SrAl2PtO6 (R-3) was studied in DFT-r2SCAN, where its mean atomic volume equals 13 A^3/atom.
Within DFT-HSE06, Na3AuTe2 (I4132) (+1.2% uniaxial strain along [111]) is found to have a mean atomic volume of 31 A^3/atom.
In experiments on C4H8N2O3 (P21) at ambient pressure, the volume is 8.03 Å³/atom (90 K, diffraction). Within MACE-MPA-0+D3(BJ) (machine-learned potential), C4H8N2O3 (P21) (at 1 GPa) is found to have a mean atomic volume of 8 A^3/atom.
InAsSTe2 (Imm2) was studied in MACE-MPA-0 (machine-learned potential), where its mean atomic volume equals 29 A^3/atom.
Within DFT-r2SCAN, Ba2SbTaO6 (R-3) (at 6 GPa) is found to have a mean atomic volume of 15 A^3/atom.
Cs2GeF2Br2Cl2 (Fmmm) was studied in DFT-HSE06, where its mean atomic volume equals 32 A^3/atom.
Cs4SnPb3Br12 (I4/m) was studied in DFT-PBEsol, where its mean atomic volume equals 39 A^3/atom.
Cs4AsI (R-3m) (P2/m order with 50% unlike pairs) was studied in DFT-PBEsol, where its mean atomic volume equals 56 A^3/atom.
HgHfO3 (R-3) (at 6 GPa) was studied in SevenNet-l3i5 (machine-learned potential), where its mean atomic volume equals 14 A^3/atom.
Y2Zr2Rh3 (R-3m) was studied in PET-OMat-S (machine-learned potential), where its mean atomic volume equals 21 A^3/atom.
Within DFT-PBEsol, UNi2P2 (I4/mmm) (+1.5% uniaxial strain along [110]) is found to have a mean atomic volume of 14 A^3/atom.
Within DFT-r2SCAN, ordered Ta0.6Nb0.4C (Immm) (+1.5% biaxial strain in the (010) plane) is found to have a mean atomic volume of 11 A^3/atom.
SnTe2 (Pa-3) (started as pyrite) was studied in DFT (LDA), where its mean atomic volume equals 34 A^3/atom.
Within DFT-HSE06, Sr4Pd8Bi3Sb (Fmm2) is found to have a mean atomic volume of 25 A^3/atom.
U2Ni2In (P4/mbm) was studied in PET-OMat-S (machine-learned potential), where its mean atomic volume equals 19 A^3/atom.
Experiment gives ZrGeO4 (I41/a) a volume of 10.41 Å³/atom (diffraction). zirconium germanate (ZrGeO4) (R-3m) was studied in DFT (LDA), where its mean atomic volume equals 10 A^3/atom.